DFT results

We ran LC-ωPBE on Mg₄KSb₃ (space group P4/mmm, #123) and found that its theoretical energy gap is 5.11 eV. We ran PBEsol on vacancy-ordered double perovskite SnRb₂Cl₆ (space group Fm3̄m, #225) (+2% axial strain in the [001] direction) and found that its theoretical energy gap is 2.40 eV. Experimentally, unstrained SnRb2Cl6 (Fm-3m) has an optical gap of 4.42 eV (powder, diffuse reflectance). When Al₂InFe₃ (space group P4/mmm, #123) is calculated with LDA (remark: doubtful: it relaxed to a cell whose proportions differ from the given one's by over 8%), the theoretical energy gap is 0.00 eV. We ran MN15-L on Li2TlAlSe4 (space group I-4) (-2% biaxial strain in the (001) plane) and found that its theoretical energy gap is 2.09 eV. We ran HSE06 on PtIr₂Zr (space group Cmmm, #65) and found that its theoretical energy gap is 0.00 eV. We ran PBEsol on Y₂S₂Se (space group Immm, #71) and found that its theoretical energy gap is 1.72 eV. When CuPt₂Ti (space group I4/mmm, #139) is calculated with HISS, the theoretical energy gap is 0.00 eV. We ran PBEsol on CrV₇ (space group I4/mmm, #139) (+3% biaxial (001) strain at constant perpendicular cell length) and found that its theoretical energy gap is 0.00 eV. We ran HSE06 on NbTaVC₃ (space group P3̄m1, #164) (lattice parameters set to TiTaNbC₃ values) and found that its theoretical energy gap is 0.00 eV. We ran LDA on TiRu2Al (space group R-3m) (on the lattice of MnRu2Al) and found that its theoretical energy gap is 0.00 eV. We ran HSE06 on Si₂SnGe (space group Cc, #9) (+2% axial strain in the [001] direction) and found that its theoretical energy gap is 0.99 eV. We ran HSE06 on LiO (space group C2/m, #12) and found that its theoretical energy gap is 4.90 eV. Experiment gives LiO (P63/mmc) an optical gap of 3.0 eV (powder, 295 K, UV/Vis diffuse reflectance). We ran optB88-vdW on Mo₂TiTa₃ (space group P4/mmm, #123) and found that its theoretical energy gap is 0.00 eV. When BaMnGe (space group P4/nmm) (-2% biaxial strain in the (100) plane) is calculated with r2SCAN, the theoretical energy gap is 0.00 eV. We ran LAK on MgZn2CdSTe3 (space group Pm) and found that its theoretical energy gap is 1.55 eV. When Ca₃SrTe₂S₂ (space group Cmmm, #65) (+1.5% biaxial (001) strain at constant perpendicular cell length) is calculated with rVV10, the theoretical energy gap is 1.76 eV.